Simulation summary

crystal & symmetry & case & functional & remark & result & measured \\
\hline
Ti3Nb3SnSb & No. 146 & - & r²SCAN & doubtful: it includes the strain energy of another functional's geometry & formation energy per atom -0.33 eV atom⁻¹ & - \\
HfNbO4 & No. 115 & - & PET-OMat-S (machine-learned potential) & - & bulk modulus 160 GPa & - \\
Zr4Ni3P8 & No. 115 & - & SevenNet-l3i5 (machine-learned potential) & - & formation energy per atom -0.98 eV atom⁻¹ & - \\
WS2 & - & sheet & PBEsol+SOC & - & E_vac − E_F 5.67 eV & - \\
CuBr & No. 194 & - & PBE+D3(BJ) & - & volume per atom 21.4 Å³/atom & CuBr (F-43m): volume = 23.09 Å³/atom (diffraction) \\
MoReTe4 & No. 187 & - & DFT-LDA & doubtful: it includes the strain energy of another functional's geometry & formation energy per atom -0.04 eV atom⁻¹ & - \\
CaAgAs & P63/mmc & - & SevenNet-0 (machine-learned potential) & - & C44 19.92 GPa & - \\
TiNbN2 & No. 141 & - & GGA-PBE & doubtful: it includes the strain energy of another functional's geometry & formation energy per atom -1.35 eV atom⁻¹ & - \\
scheelite-type AgTcO4 & - & uniaxial strain ε = +2% along [001] & r²SCAN & doubtful & electron effective mass 1.37 m_0 & - \\
RuAl2 & No. 139 & - & SevenNet-0 (machine-learned potential) & - & lowest zone-center optical phonon frequency (negative if imaginary) 152.9 cm^-1 & - \\
Ga2AlAs3 & No. 119 & - & PBEsol+D3 & - & volume per atom 22.6 Å³/atom & - \\
KLaHf2O6 & Amm2 & - & GGA-PBE & - & hole effective mass m_h* harmonically averaged over directions 1.401 m_0 & - \\
CaLaCo3O7 & No. 4 & - & r²SCAN & - & net magnetization 0.33 μB/atom & - \\
Au2P3 & No. 12 & uniaxial strain ε = +1.5% along [001] & r²SCAN & - & strain energy E_s 0.905 meV/atom; uniaxial stress (tension positive) 1.034 GPa & - \\
RuNiCu & No. 42 & - & AM05 & doubtful: it includes the strain energy of another functional's geometry & formation energy per atom 0.33 eV atom⁻¹ & - \\
RuMo3Si8 & No. 65 & - & GGA-PBEsol & - & unit-cell parameter a 6.838 angstrom; unit-cell parameter b 14.81 angstrom; c-axis lattice parameter 3.537 angstrom; density ρ 5.690 g cm⁻³; average nearest-neighbor distance ⟨d_NN⟩ 2.481 angstrom; shortest bond length from Si to its first coordination sphere 2.454 angstrom & - \\
HfTaCN & No. 123 & - & PET-MAD-S 1.6 (machine-learned potential) & - & volume per atom 11.4 Å³/atom & - \\
B2NP & No. 187 & - & DFT-LDA & - & lowest zone-center optical phonon frequency (negative if imaginary) -219.3 cm^-1 & - \\
Ba6SrV10 & No. 166 & - & GGA-PBE & - & net magnetization 0.00 μB/atom & - \\
Sc5InN6 & No. 10 & - & GGA-PBE & - & computed electronic band gap 0.56 eV & - \\
In3GaS4 & - & sheet, in-plane ε_xx = ε_yy = -0.5% & PBE+D3 & doubtful & ionization potential 6.38 eV & - \\
ZrSnS4 & - & sheet, in-plane ε_xx = ε_yy = +1% & GGA-PBEsol & - & ionization potential 6.59 eV & - \\
WSSe & - & sheet & HSE & doubtful & E_vac − E_CBM 3.06 eV & - \\
AlTaO4 & P-4m2 & - & GGA-PBEsol & - & volume per atom 9.8 Å³/atom & AlTaO4 (C2/m): volume = 11.73 Å³/atom (diffraction) \\